AuRbI3 in C2/m, #12
functional: revTPSS
remark: doubtful: it includes the strain energy of another functional's geometry
heat of formation: -0.75 eV per atom

SnZnAsSb in R3m, #160
functional: rev-vdW-DF2
remark: doubtful: it includes the strain energy of another functional's geometry
heat of formation: -0.04 eV per atom

WZrC2 in P-6m2, #187
functional: DFT (LDA)
remark: doubtful: it includes the strain energy of another functional's geometry
heat of formation: -0.51 eV per atom

In2SrBaO5 in Cm, #8
functional: DFT (LDA)
remark: doubtful: it includes the strain energy of another functional's geometry
heat of formation: -2.35 eV per atom

Fe3Ni5B4 in Pm
functional: SevenNet-l3i5 (machine-learned potential)
heat of formation: -0.29 eV per atom

Zn2MgAu3 in P-3m1, #164
functional: r²SCAN+D4
heat of formation: -0.37 eV per atom

Hf4C3N in Pm-3m
functional: optB86b-vdW
heat of formation: -1.36 eV per atom

Sc4YN5 in C2/m, #12
functional: DFT-PBE
remark: doubtful: it includes the strain energy of another functional's geometry
heat of formation: -1.84 eV per atom

B6AsP2Sb3 in P31m, #157
functional: SevenNet-l3i5 (machine-learned potential)
heat of formation: 0.13 eV per atom

MoW2S6 in Cm, #8, 2D sheet, 1 layer
functional: PBE+D3(BJ)
heat of formation: -0.88 eV per atom

Ta3Te2S4, 2D sheet
functional: DFT (LDA)
remark: doubtful: it includes the strain energy of another functional's geometry
heat of formation: -0.84 eV per atom

CdZn3MgO5 in Cm, #8
functional: PBE+D3
remark: doubtful: it includes the strain energy of another functional's geometry
heat of formation: -1.57 eV per atom

YTiO3 in R3c
functional: optB88-vdW
remark: doubtful: it includes the strain energy of another functional's geometry
heat of formation: -3.66 eV per atom

HfSiO4 in Ima2
functional: DFT-r2SCAN
remark: doubtful: it includes the strain energy of another functional's geometry
heat of formation: -3.24 eV per atom
measured: HfSiO4 (I41/amd): formation enthalpy -2050 kJ/mol (powder, 298 K, drop solution calorimetry)

SiGe3O8 in P3m1, #156
functional: DFT (LDA)
heat of formation: -1.85 eV per atom

pyrite-type iron ditelluride
functional: PET-OMat-S (machine-learned potential)
heat of formation: -0.15 eV per atom
measured: FeTe2 (Pnnm): formation enthalpy -17.2 kcal/mol (298 K)

Cs2Rb3KBr6 in Cmmm
functional: SevenNet-l3i5 (machine-learned potential)
heat of formation: -1.80 eV per atom

GaIn2Sb3 in I-4m2, #119
functional: DFT-PBE
heat of formation: -0.12 eV per atom

In3Pd2 in P-3m1, #164
functional: DFT (LDA)
remark: doubtful: it includes the strain energy of another functional's geometry
heat of formation: -0.48 eV per atom
measured: formation enthalpy -276.2 kJ/mol (powder, 320 K, liquid-tin solution calorimetry)

Sn2GeS2Se4 in Cm, sheet, 1 layer
functional: PET-MAD-S 1.6+D3(BJ) (machine-learned potential)
heat of formation: -0.30 eV per atom

Re3Al in Fm-3m, #225
functional: DFT-PBEsol
heat of formation: 0.02 eV per atom

Al4InSb5 in R3m, #160
functional: DFT-PBE
heat of formation: -0.14 eV per atom

SnSiGe2 in R3m, #160
functional: PBE+D3(BJ)
remark: doubtful: it includes the strain energy of another functional's geometry
heat of formation: 0.08 eV per atom

Cs4Te5Se in Cm, #8
functional: MACE-MPA-0 (machine-learned potential)
remark: doubtful: it relaxed to a cell whose proportions differ from the given one's by over 8%
heat of formation: -0.80 eV per atom

MgO in Fm-3m
functional: PBE+D3(BJ)
heat of formation: -2.87 eV per atom
measured: formation enthalpy -601.5 kJ/mol (periclase, 298 K, assessed for consistency with phase equilibria)

CdO in Fm-3m
functional: DFT (LDA)
heat of formation: -1.38 eV per atom
measured: formation enthalpy -254.6 kJ/mol (298 K)

Bi4AsTe2Se2Br in Cm, #8
functional: PET-OMat-S+D3(BJ) (machine-learned potential)
heat of formation: -0.27 eV per atom

PtPd3Sc4Sb4 in P-43m, #215
functional: DFT-r2SCAN
heat of formation: -1.19 eV per atom

GeSb2S2Te2 in R3m, #160, 2D sheet, 1 layer
functional: DFT-PBEsol
remark: doubtful: it includes the strain energy of another functional's geometry
heat of formation: -0.10 eV per atom

TiZrSrBaO6 in F-43m, #216
functional: DFT-r2SCAN
heat of formation: -3.50 eV per atom

Ca3AsPO8 in R3m
functional: PBE+D3(BJ)
heat of formation: -2.65 eV per atom

arsenic selenide in P2_1/c, #14
functional: PBE+D3
heat of formation: -0.10 eV per atom
measured: formation enthalpy -86.11 kJ/mol, or -0.1785 eV/atom (powder, 298.15 K, fluorine combustion calorimetry)